Within PBE, a neutral vacancy on the cobalt sublattice (VCo) in YCoGa5 (space group P4/mmm) (calculated in a cell of 28 atoms) is found to have a density of states within about 0.4 eV of the Fermi energy of 0.394 states/eV per atom.
Within rSCAN, the (11-20) surface of SrGaSiH (space group P3m1) (6.3 Å film) (remark: doubtful: it includes the strain energy of another functional's geometry) is found to have an E_surf of 0.92 J/m².
Se substituting for Te in Hg2STe (space group R3m) (1 in 7) was studied in PBEsol, where its lattice parameter a equals 4.364 angstrom, its unit-cell edge length c equals 21.48 angstrom, its mean distance between the dopant and its 4 nearest neighbours equals 2.655 angstrom and its change in average atomic volume equals -1.391 %.
Within PBEsol, rhombohedral trinickel disulfide (0001) (slab thickness = 11.7 Å) is found to have a computed electronic band gap of 0.00 eV. In the lab, bulk Ni3S2 (R32) shows a band gap of 0 eV (a metal, no gap).